Computed values

compound & space group & system & functional & volume [Å³/atom] & experimental value \\
\hline
VRuNi & P-6m2 & - & r2SCAN+rVV10 & 12.3 & - \\
O$_{4}$PbSi & P222$_{1}$, orthorhombic & - & MS1 & 18.3 & - \\
SiTa$_{2}$ & I4/mcm, tetragonal & ε$_{biax}$ = -1.5% in the (001) plane & PET-OMAD-S (machine-learned potential) & 15.6 & - \\
AuCdCuZn & F$\bar{4}$3m, cubic & - & PBEsol & 15.3 & - \\
elpasolite-type AlCs$_{2}$F$_{6}$Na & - & ε$_{biax}$ = +2% in the (001) plane & r2SCAN & 16.1 & unstrained AlCs2F6Na (R-3m): volume 16.46 Å³/atom (diffraction) \\
Br$_{4}$I$_{2}$InMgTl & C2, monoclinic & - & PBEsol & 34.9 & - \\
S$_{3}$Ti & Cmcm, orthorhombic & ε$_{biax}$ = -0.75% in the (010) plane & rVV10 & 19.1 & unstrained S3Ti (P21/m): volume 18.12 Å³/atom (293 K, diffraction) \\
BiGaSSe$_{3}$ & P1, triclinic & - & r2SCAN & 31.4 & - \\
ordered In$_{0.75}$Ga$_{0.25}$Se$_{0.5}$S$_{0.5}$ & R3m, rhombohedral & ε$_{biax}$ = +2% in the (0001) plane & HSE06+D3(BJ) & 26.2 & - \\
ordered Mg$_{0.75}$Zn$_{0.25}$O & P4/mmm, tetragonal & uniaxial strain ε = -4.5% along [100] & r2SCAN & 9.1 & - \\
HgZn3SeTe3 & R3m & - & vdW-DF2 & 32.6 & - \\
Zn2CdSe2Te & Cmc21 & - & PBEsol & 25.8 & - \\
SrBaNH & R3m & - & TPSS & 21.8 & - \\
yavapaiite-type BaGeO$_{8}$P$_{2}$ & - & - & SevenNet-0 (machine-learned potential) & 13.7 & volume 12.95 Å³/atom (293 K, diffraction) \\
CsGaH$_{4}$ & F$\bar{4}$3m, cubic & - & r2SCAN & 20.5 & - \\
CrGaNb2O8 & C2/m & - & PBEsol & 12.5 & - \\
BaCu & R$\bar{3}$m, rhombohedral & - & rev-vdW-DF2 & 34.4 & - \\
KLuO2 & R-3m & - & SCAN+rVV10 & 15.0 & - \\
CsSe$_{2}$Y & P$\bar{3}$m1, trigonal & - & HSE06 & 32.8 & - \\
CsYZnSe3 & Cmcm & - & r2SCAN & 30.5 & volume 29.82 Å³/atom (153 K, diffraction) \\
ordered Cd$_{0.6}$Zn$_{0.4}$Te & R3m, rhombohedral & - & r2SCAN & 32.5 & - \\
AlGa$_{2}$Ni$_{3}$ & P4/mmm, tetragonal & - & MACE-MPA-0 (machine-learned potential) & 12.3 & - \\
In$_{4}$Pd$_{7}$Pt & P$\bar{1}$, triclinic & - & PBEsol & 16.2 & - \\
CdNiPbPt & F$\bar{4}$3m, cubic & - & LDA & 16.6 & - \\
ordered Ca$_{0.25}$Sr$_{0.75}$S & P4/mmm, tetragonal & - & r2SCAN & 26.6 & - \\
InY$_{2}$Zn & Fm$\bar{3}$m, cubic & ε$_{biax}$ = +1% in the (110) plane & PBEsol & 24.2 & - \\
rhombohedral Bi2Te3 & R-3m & -3.6% uniaxial strain along [1-100] & PET-OMat-S+D3(BJ) (machine-learned potential) & 33.5 & unstrained Bi2Te3 (R-3m): volume 33.95 Å³/atom (diffraction) \\
CuS$_{3}$ScSn & P2$_{1}$/m, monoclinic & - & HSE06 & 20.0 & - \\
CuPt$_{2}$Y & P4/mmm, tetragonal & - & HISS & 16.6 & - \\
AgCuPbTe$_{4}$Zn & I$\bar{4}$, tetragonal & - & PBEsol & 30.3 & - \\
AlInN$_{6}$Sc$_{4}$ & P3m1, trigonal & - & PET-OMAD-S (machine-learned potential) & 10.9 & - \\
CHf$_{2}$Mg & R$\bar{3}$m, rhombohedral & - & HSEsol & 17.7 & - \\